DFT-r2SCAN run on TiPt₂Cu (I4/mmm) finished: unscreened plasma frequency = 4.84 eV, rms band velocity at the Fermi level = 5.45 ×10⁵ m/s, interconnect figure of merit ρλ = 12.2 ×10⁻¹⁶ Ω m², lowest free-carrier plasma energy = 3.98 eV, ωp,max = 6.21 eV, ρλ product along the best axis = 7.31 ×10⁻¹⁶ Ω m²
DFT-r2SCAN run on Rh (P63/mmc) finished: unscreened plasma frequency = 8.26 eV, rms band velocity at the Fermi level = 5.18 ×10⁵ m/s, interconnect figure of merit ρλ = 4.03 ×10⁻¹⁶ Ω m², lowest free-carrier plasma energy = 8.21 eV, ωp,max = 8.28 eV, ρλ product along the best axis = 3.72 ×10⁻¹⁶ Ω m² [measured: Rh (Fm-3m): plasma energy 5.19 eV (from infrared Drude fit, optical), product of resistivity and mean free path 4.5 10⁻¹⁶ Ω m² (film, by Fuchs' model, Fuchs-Sondheimer fit of resistivity against thickness)]